r2SCAN meta-GGA gives Cs₂CdZn₂O₄ (cesium cadmium zinc oxide) [C2/m, no. 12] a volume per atom of 17.4 Å³ per atom. MACE-MPA-0 (machine-learned potential) predicts that Mn₇S₃Te₄ [Imm2, no. 44] (at the lattice parameters of Zn₇S₃Te₄) has a minimum optical phonon frequency ω_min at the Γ point (imaginary modes negative) of 18.08 cm⁻¹. HSE06 hybrid DFT gives NbAsP [C2/m] a volume per atom of 16.9 Å³ per atom. HSE06 hybrid DFT predicts that the Ir-Rh compound Ir₇Rh₂ [P3̄1m, no. 162] has a theoretical bandgap energy of 0.00 eV. MS1 gives InGaAl₂N₄ (indium gallium aluminum nitride) [Pmm2, no. 25] an E_f of -0.80 eV per atom. r2SCAN meta-GGA predicts that the Ni-Pt-Ag-Bi compound Ni₂PtAg₃Bi₆ [R3̄, no. 148] ((0001) biaxial strain, ε∥ = +1%, ε⊥ = 0) has a minimum optical phonon frequency ω_min at the Γ point (imaginary modes negative) of 53.84 cm⁻¹. DFT-LDA predicts that Ta2VAlN2 [P4/nmm] has an E_f of -0.95 eV per atom. PET-MAD-S 1.6 (machine-learned potential) predicts that the Cu-Zr compound CuZr₂ [C2/m, no. 12] (P = 5 GPa) (remark: without LO-TO splitting) has an ω_max(Γ) of 245 cm⁻¹. GW (G₀W₀@r2SCAN) predicts that ScSeF [C2/m, no. 12] ((001) biaxial strain, ε∥ = +2.25%, ε⊥ = 0) has a theoretical smallest direct gap of 3.375 eV. HISS predicts that Hf₃NbCN₃ [P4/mmm, no. 123] has a density of states within about 0.2 eV of the Fermi energy of 0.249 states/eV per atom. HSE06 hybrid DFT gives Cd₂Pb₃S₃Se₂ [Imm2, no. 44] a volume per atom of 32.9 Å³ per atom. PET-OMAD-S (machine-learned potential) gives scheelite-type hafnium germanate a bulk elastic modulus of 228 GPa. Measurements on it find a bulk modulus of 242 GPa (high-pressure angle-dispersive powder X-ray diffraction). BLYP predicts that K2AcSbSe4 [P2/m] has a theoretical smallest direct gap of 1.424 eV. DFT (PBEsol) predicts that Cd₂Zn₃S₄Te [R3m, no. 160] has a minimum optical phonon frequency ω_min at the Γ point (imaginary modes negative) of 19.11 cm⁻¹. TASK gives GaIn₄As₄N [Imm2, no. 44] a density of states within about 0.4 eV of the Fermi energy of 0.034 states/eV per atom. r2SCAN meta-GGA gives RbKAuAs (rubidium potassium gold arsenide) [Amm2, no. 38] an E_f of -0.61 eV per atom.